Computed values

| formula | space group | system | functional | remark | result | expt. |
|---|---|---|---|---|---|---|
| LaIrAuAl₅ | Imm2, No. 44 | - | r2SCAN | - | a-axis lattice constant 4.134 Å; b lattice parameter 7.330 Å; lattice constant c 9.961 Å; mass per unit volume 7.295 g cm⁻³; nearest-neighbor distance averaged over all atoms 2.567 Å; shortest interatomic contact 2.369 Å | - |
| VMnIrNi | Pmmm, No. 47 | Ti(V) center, 1/8 substitution | PBEsol | doubtful | a-axis lattice constant 3.589 Å; b lattice parameter 3.666 Å; lattice constant c 3.673 Å; mean dopant-site bond length (CN = 12) 2.607 Å; lattice volume change on a per-atom basis 0.632 % | - |
| Heusler FeCo₂Ge | - | Pt(Ge) center, doped with 12.5% platinum | PBEsol | - | a-axis lattice constant 5.661 Å; mean dopant-site bond length (CN = 8) 2.549 Å; lattice volume change on a per-atom basis 0.583 % | - |
| Ba₂Au₄Ga₃Sb | C222, No. 21 | - | PBEsol | - | a-axis lattice constant 6.640 Å; b lattice parameter 6.670 Å; lattice constant c 10.44 Å | - |
| Ca2MnPd9 | P4/mmm | - | r2SCAN | - | a-axis lattice constant 4.039 Å; lattice constant c 12.02 Å | - |
| chalcopyrite ZnSiAs₂ | - | Ga(Zn) center, 1/8 substitution | r2SCAN | - | a-axis lattice constant 5.647 Å; lattice constant c 10.84 Å; mean dopant-site bond length (CN = 4) 2.471 Å; lattice volume change on a per-atom basis 0.649 % | - |
| chalcopyrite ZnSiN₂ | - | - | HSE06 | - | a-axis lattice constant 6.295 Å; b lattice parameter 6.295 Å; lattice constant c 8.286 Å; mass per unit volume 4.915 g cm⁻³; nearest-neighbor distance averaged over all atoms 1.820 Å; average distance between Zn and its 4 nearest neighbours 2.047 Å | - |
| hexagonal Sb₂Te | - | Be(Sb) center (site 1 of 3), 1/24 substitution | r2SCAN+D3(BJ) | - | a-axis lattice constant 4.259 Å; lattice constant c 17.97 Å; mean dopant-site bond length (CN = 3) 2.451 Å; lattice volume change on a per-atom basis -1.093 % | - |
| Bi₄O₇ | P-1, No. 2 | - | r2SCAN | - | a-axis lattice constant 6.765 Å; b lattice parameter 6.991 Å; lattice constant c 7.826 Å; mass per unit volume 9.154 g cm⁻³; nearest-neighbor distance averaged over all atoms 2.139 Å; average distance between Bi and its 3 nearest neighbours 2.189 Å | a = 6.725, b = 6.995, c = 7.796 Å (295 K, synchrotron and neutron powder diffraction, on the paper's own axes) |
| CsCl-type YbZn | - | Li(Zn) center, 1/16 substitution | r2SCAN | - | a-axis lattice constant 3.555 Å; mean dopant-site bond length (CN = 8) 3.145 Å; lattice volume change on a per-atom basis 0.912 % | - |
| RuIr2Cu2Al4 | C2 | Co substituting for Ru, 1 in 4 | r2SCAN | - | a-axis lattice constant 5.695 Å; b lattice parameter 5.695 Å; lattice constant c 9.118 Å; mean dopant-site bond length (CN = 8) 2.417 Å; lattice volume change on a per-atom basis -0.947 % | - |
| SrPtPdO₆ | P312, No. 149 | - | r2SCAN | - | a-axis lattice constant 5.207 Å; lattice constant c 5.348 Å; mass per unit volume 6.415 g cm⁻³; nearest-neighbor distance averaged over all atoms 2.020 Å; shortest interatomic contact 1.956 Å | - |
| Na₂AuBi | Cmcm, No. 63 | Se(Bi) center, 1/8 substitution | r2SCAN | - | a-axis lattice constant 9.320 Å; b lattice parameter 7.587 Å; lattice constant c 5.909 Å; mean dopant-site bond length (CN = 2) 2.657 Å; lattice volume change on a per-atom basis -1.982 % | - |
| Mg₃Au₂Zn₄ | C2/m, No. 12 | Cd(Zn) center (next to 2 Au, 6 Mg and 2 Zn), 1/16 substitution | r2SCAN | - | a-axis lattice constant 12.99 Å; b lattice parameter 4.357 Å; lattice constant c 5.763 Å; mean dopant-site bond length (CN = 10) 2.946 Å; lattice volume change on a per-atom basis -1.357 % | - |
| Ca2RuRh3Si4 | P-4m2 | - | r2SCAN | - | a-axis lattice constant 4.103 Å; lattice constant c 9.921 Å | - |
| C15 TiCr₂ | - | Mn(Cr) center, 1/16 substitution | r2SCAN | - | a-axis lattice constant 6.814 Å; mean dopant-site bond length (CN = 6) 2.400 Å; lattice volume change on a per-atom basis -0.406 % | - |